Q: What does HSE give for Al4Te3SBr4 [P1]?
A: The calculated band gap is 4.0 eV.

Q: What does HSE give for Ba<sub>2</sub>LuBiO<sub>6</sub> [R-3, #148]?
A: The calculated band gap is 3.6 eV.

Task: estimate the GW (G₀W₀@r2SCAN) result for Sr(PF6)F [P-1] (start: r²SCAN).
Answer: calculated band gap 12.0 eV

Q: What does HSE give for Rb<sub>2</sub>PtH<sub>4</sub> [I4/mmm, #139]?
A: The calculated band gap is 3.6 eV.

Q: What does HSE give for Li<sub>2</sub>Be<sub>2</sub>AsP [P4/nmm, #129]?
A: The calculated band gap is 1.5 eV.

Task: estimate the r2SCAN+rVV10 result for GaO(OH) [P2<sub>1</sub>/m, #11].
Answer: calculated band gap 4.3 eV
In the lab, GaO(OH) (Pnma) shows a band gap of 4.9 eV (nanostructure, UV-vis absorption).

Task: estimate the HSE result for BiSbSe<sub>3</sub> [Pmn2<sub>1</sub>, #31].
Answer: calculated band gap 0.6 eV

Q: What does HSE give for chalcopyrite BeSiP<sub>2</sub>?
A: The calculated band gap is 1.9 eV.